Within WC, CdZnSSe (Pmm2) (uniaxial strain ∥ [001]: +1.6%) is found to have a calculated band gap of 0.68 eV. Experimentally, Cd0.5Zn0.5S0.5Se0.5 (wurtzite, P63mc) has a band gap of 2.45 eV (film, 300 K, optical transmission).